Calculated properties

Crystal, Space group, System, Method, Remark, Result, experiment
monoclinic indium orthoniobate (InNbO4), "P2/c, #13", "+1.6% [100] uniaxial strain, lateral dimensions fixed", HSE06, -, theoretical smallest direct gap 4.884 eV, -
cubic CsNa2As, "Fm-3m, #225", -, HSE06, -, volume 28.8 Å³ per atom, -
tetragonal Sr2Pt3LiAs4, "P-4m2, #115", -, PET-OMAD-S (machine-learned potential), -, elastic constant C44 40.06 GPa; Poisson's ratio (Hill average) 0.355; longitudinal speed of sound in a polycrystal 3.877 km/s; transverse speed of sound in a polycrystal 1.840 km/s; elastic Debye temperature 228.6 K, -
cubic zirconium monogermanide (ZrGe), "F-43m, #216", -, SOGGA, -, energy relative to the Pnma structure 1307 meV/atom, -
V3Co, Pm-3n, -, mTASK, "doubtful: the run may have ended in a false, metastable or unconverged electronic or spin state", density of states within about 0.2 eV of the Fermi level 0.605 states/eV per atom, -
tetragonal tungstia (WO3), "P-421m, #113", -2.4% axial strain in the [001] direction, PBEsol, -, volume 13.9 Å³ per atom, unstrained WO3 (P21/c): volume = 13.22 Å³/atom (diffraction)
N, P42/mnm, -, CHGNet 0.3.0 (machine-learned potential), doubtful: it includes the strain energy of another functional's geometry, energy relative to the P63/mmc structure 4.48 meV/atom, -
CaCo2Pb2, I4/mmm, -, PET-OMat-S (machine-learned potential), -, elastic constant C11 80.67 GPa; elastic constant C12 40.49 GPa; elastic constant C13 54.55 GPa; elastic constant C33 94.24 GPa; elastic constant C44 -1.46 GPa, -
orthorhombic HfCuGa2, "Cmcm, #63", -, r2SCAN, -, theoretical band gap 0.00 eV, -
orthorhombic Zn5Ir6Al, "Immm, #71", -2% axial strain in the [100] direction, PBEsol, -, volume 13.3 Å³ per atom, -
orthorhombic V3WCN2, "Imm2, #44", same cell size and shape as Nb3WCN2, PBEsol, -, reflectance at 589 nm 62.38 %; refractive index at 589 nm 2.644; extinction coefficient at 589 nm 3.852; refractive index at 193 nm 1.605; extinction coefficient at 193 nm 2.036, -
C10H6Br2AgI4N2, P-1, -, r2SCAN+D3(BJ), -, volume 18.3 Å³ per atom, -
orthorhombic Au3In, "Pmmn, #59", +0.75% biaxial strain parallel to (001), SOGGA, -, volume 17.7 Å³ per atom, unstrained Au3In (Pmmn): volume = 17.98 Å³/atom (diffraction)
orthorhombic ordered Ba0.5Ca0.5Cd2As2, "Cmmm, #65", -, SevenNet-0 (machine-learned potential), -, formation energy -0.52 eV per atom, -
trigonal ZrGe2O6, "P-31m, #162", -, MACE-MPA-0 (machine-learned potential), -, shear modulus (Hill average) 101.6 GPa; Young's modulus (Hill average) 258.8 GPa; elastic constant C11 345.9 GPa; elastic constant C12 140.7 GPa; elastic constant C13 125.2 GPa; elastic constant C33 259.5 GPa, -
Hf4Mn, Ibam, +1% biaxial strain in the (001) plane, PBEsol, -, "density of states within about 0.2 eV of the Fermi level 1.195 states/eV per atom; spin polarisation near the Fermi level -4.61 %; largest spin moment on one atom 0.834 μB; energy relative to the unstrained cell 1.999 meV/atom; mean in-plane stress, positive in tension 1.619 GPa", -
V2Pt3Zn, P4/mmm, -0.8% biaxial strain in the (110) plane, PBEsol, -, "density of states within about 0.2 eV of the Fermi level 0.588 states/eV per atom; energy relative to the unstrained cell 2.174 meV/atom; mean in-plane stress, positive in tension -2.708 GPa", -
triclinic SnTeS4, "P1, #1", -, GW (G₀W₀@r2SCAN), -, theoretical band gap 1.86 eV, -
orthorhombic KTlAu2I4, "I222, #23", -1.2% biaxial strain parallel to (010), PBEsol, -, volume 36.1 Å³ per atom, -
rhombohedral Nb2CO2, "R-3m, #166", -, r2SCAN+D3(BJ), -, density of states within about 0.2 eV of the Fermi level 0.186 states/eV per atom, -
orthorhombic KUCuS3, "Cmcm, #63", +0.5% axial strain in the [001] direction, AM05, -, density of states within about 0.4 eV of the Fermi level 1.015 states/eV per atom; spin polarisation near the Fermi level 97.46 %; largest spin moment on one atom 1.976 μB, -
trigonal PtCo2Pd, "P3m1, #156", same cell size and shape as FeCo2Pd, HSEsol, -, net magnetic moment 1.15 μB per atom, -
tetragonal magnesium wolframate (MgWO4), "I41/a, #88", -, LC-ωPBE, -, theoretical band gap 9.90 eV, "MgWO4 (wolframite, monoclinic, P2/c): band gap = 4.06 eV"
TaNb2Si2, P4/mbm, +0.8% biaxial strain in the (110) plane, r2SCAN, -, theoretical band gap 0.00 eV, -